crystal  symmetry  case  theory  remark  result  experimental value
Mn2IrCoGe2  No. 187  -  PBEsol  -  a 4.148 Å; unit-cell edge length c 5.170 Å; D_calc 10.91 g/cm^3; mean nearest-neighbour distance 2.426 Å; minimum first-shell distance around Mn 2.488 Å; distance from manganese to the furthest atom in its first coordination sphere 2.745 Å  -
indium disilicate (In2Si2O7)  No. 12  (001) in-plane biaxial strain of -1%  PBEsol  -  a 6.567 Å; b-axis length 8.572 Å; unit-cell edge length c 4.776 Å; D_calc 5.027 g/cm^3; mean nearest-neighbour distance 1.721 Å; minimum first-shell distance around Si 1.617 Å  In2Si2O7 (C2/m): a = 6.626, b = 8.604, c = 4.707 Å (single crystal, 300 K, single-crystal X-ray diffraction, on the paper's own axes); unstrained In2Si2O7 (C2/m): density 5112 kg/m³, or 5.112 g/cm³
WMo3SeTe7  No. 156  (0001) in-plane biaxial strain of +0.75%  r²SCAN+rVV10  -  a 3.535 Å; unit-cell edge length c 28.03 Å; D_calc 7.904 g/cm^3; mean nearest-neighbour distance 2.696 Å; minimum first-shell distance around Te 2.718 Å; distance from tellurium to the furthest atom in its first coordination sphere 2.729 Å  -
CoFe  No. 38  under uniaxial strain of -1% in the [001] direction  PBE  -  a 2.847 Å; b-axis length 4.017 Å; unit-cell edge length c 11.93 Å; D_calc 8.386 g/cm^3; mean nearest-neighbour distance 2.426 Å; minimum first-shell distance around Fe 2.418 Å  unstrained CoFe (wairauite, Pm-3m): density 8.2 g/cm³
La2NiSnO6  No. 14  (001) in-plane biaxial strain of +1%  PBE  -  a 5.712 Å; b-axis length 5.879 Å; unit-cell edge length c 9.775 Å; D_calc 6.827 g/cm^3; mean nearest-neighbour distance 2.160 Å; minimum first-shell distance around O 2.087 Å  -
rocksalt lanthanum monosulfide  -  at 6 GPa  PBEsol  -  a 5.691 Å; D_calc 6.160 g/cm^3; mean nearest-neighbour distance 2.846 Å; minimum first-shell distance around La 2.846 Å; distance from lanthanum to the furthest atom in its first coordination sphere 2.846 Å; ΔV/V -5.701 %  LaS (cubic, Fm-3m) at ambient pressure: density 5.61 g/cm³ (298 K); LaS (fcc, Fm-3m) at ambient pressure: a = 5.852 Å
Cu2Mn2AsSb  No. 99  under uniaxial strain of -1.2% in the [001] direction  PBEsol  not the ground state  a 3.820 Å; unit-cell edge length c 6.246 Å; D_calc 7.900 g/cm^3; mean nearest-neighbour distance 2.541 Å; minimum first-shell distance around Mn 2.459 Å; distance from manganese to the furthest atom in its first coordination sphere 2.829 Å  -
NaLiCo2O4  No. 25  under uniaxial strain of -2.4% in the [001] direction  PBEsol  -  a 2.847 Å; b-axis length 3.911 Å; unit-cell edge length c 6.676 Å; D_calc 4.730 g/cm^3; mean nearest-neighbour distance 1.929 Å; minimum first-shell distance around Na 2.128 Å  -